formula & symmetry & case & expt. & functional & remark & result \\
\hline
Ag2CuIn2 & I4mm & - & - & HSE06 & - & formation energy 0.0 eV per atom \\
CuMoF$_6$ (copper molybdenum fluoride) & P6$_3$/mmc & - & - & TM & doubtful: it includes the strain energy of another functional's geometry & formation energy -1.8 eV per atom \\
2H-zinc sulfide & - & +2.4% [1-100]/[11-20] shear strain & unstrained ZnS (2H, P63mc): band gap = 3.91 eV (2 K, gap at Gamma); unstrained ZnS (P63mc): hole mass = 0.49 m_e (in the basal plane, top) & HSE06 & - & theoretical smallest direct gap 3.304 eV; hole mass (harmonic mean over directions) 0.510 m_e; energy relative to the unstrained cell 1.156 meV/atom; shear stress 0.802 GPa \\
cadmium germanium phosphide chalcopyrite & - & (110) plane strained biaxially by +0.8% & - & GGA-PBEsol & - & median energy of the optical transitions 3.438 eV; energy relative to the unstrained cell 1.179 meV/atom; mean in-plane stress, positive in tension 1.133 GPa \\
In$_3$Au$_2$Sb$_5$ (indium gold antimonide) & C2/m & - & - & PET-MAD-S 1.6 (machine-learned potential) & - & formation energy 0.0 eV per atom \\
LiSb$_3$O$_4$Br$_2$ & Amm2 & at the lattice parameters of LiSb$_3$O$_4$Cl$_2$ & - & r²SCAN & - & shear modulus (Hill average) 35.46 GPa; Young's modulus (Hill average) 91.86 GPa; Poisson's ratio (Hill average) 0.295; longitudinal speed of sound in a polycrystal 4.516 km/s; transverse speed of sound in a polycrystal 2.434 km/s \\
Mo$_2$WCo$_3$AlGe$_2$ & Pm & - & - & r²SCAN & - & volume 13 Å³ per atom \\
MgHf$_2$B$_6$ (magnesium hafnium boride) & P6/mmm & - & - & TPSS & - & volume 10 Å³ per atom \\
MgHg2Te3 & Cc & - & - & SevenNet-0 (machine-learned potential) & - & formation energy -0.4 eV per atom \\
RbNaBi$_2$Ti$_4$O$_{12}$ & Amm2 & - & - & LAK & doubtful: it includes the strain energy of another functional's geometry & formation energy -2.7 eV per atom \\
C$_6$H$_4$ClNO$_2$ & P-1 & 3 GPa & - & r2SCAN+rVV10 & - & hole mass (harmonic mean over directions) 2.521 m_e \\
Cs$_2$ReF$_6$ (cesium hexafluororhenate(IV)) & P-3m1 & - & - & GGA-PBEsol & - & net magnetic moment 0.3 μB per atom \\
Hg$_2$InGa$_4$ intermetallic & C2/m & - & - & GGA-PBEsol & - & density of states within about 0.2 eV of the Fermi level 0.406 states/eV per atom \\
CaZnSi & P63/mmc & -2.25% biaxial strain in the (0001) plane & - & N12-SX & - & density of states within about 0.2 eV of the Fermi level 0.177 states/eV per atom \\
Cd$_6$S$_5$Te & R3 & 6 GPa & - & M06-SX & - & theoretical band gap 2.2 eV \\
Nb4InGaC2 & P-6m2 & -0.8% biaxial strain in the (0001) plane & - & optB88-vdW & - & density of states within about 0.2 eV of the Fermi level 0.453 states/eV per atom \\